Computed values

Co₂AgCu (space group P2/m) by EAM (force field) => lowest optical phonon at the zone centre (negative if imaginary) 71.24 cm⁻¹
V2RuCoSi2 (space group R-3m), -0.5% biaxial strain in the (0001) plane by LDA => computed band gap 0.00 eV
Al3B5N8 (space group P3m1) by PBE+D3(BJ) => lattice constant a 2.619 Å, lattice constant c 26.22 Å, density 2.635 g/cm³, mean distance to the nearest neighbour 1.634 Å, shortest distance from N to its first shell of neighbours 1.512 Å, longest distance from N to its first shell of neighbours 2.017 Å
HfSn₃O₈ (space group P2/m), under biaxial strain of +2.4% in the (001) plane by GGA-PBE => computed smallest direct gap 1.474 eV
In₇P₃Sb₄ (space group Imm2) by PET-OMat-S (machine-learned potential) => energy of formation -0.12 eV per atom
anatase TiO2 (space group I41/amd), +1.2% biaxial strain in the (001) plane by GFN1-xTB (tight binding) => volume 10.2 Å³ per atom [measured: unstrained TiO2 (I41/amd): volume 11.37 Å³/atom (298 K, diffraction)]
Ag₂AlInTe₄ (space group I4̄), under biaxial strain of +1.6% in the (001) plane by r²SCAN => volume 32.6 Å³ per atom
BaFBr (space group F4̄3m), under 4 GPa by GGA-PBE => volume 28.2 Å³ per atom [measured: BaFBr (P4/nmm) at ambient pressure: volume 25.20 Å³/atom (diffraction)]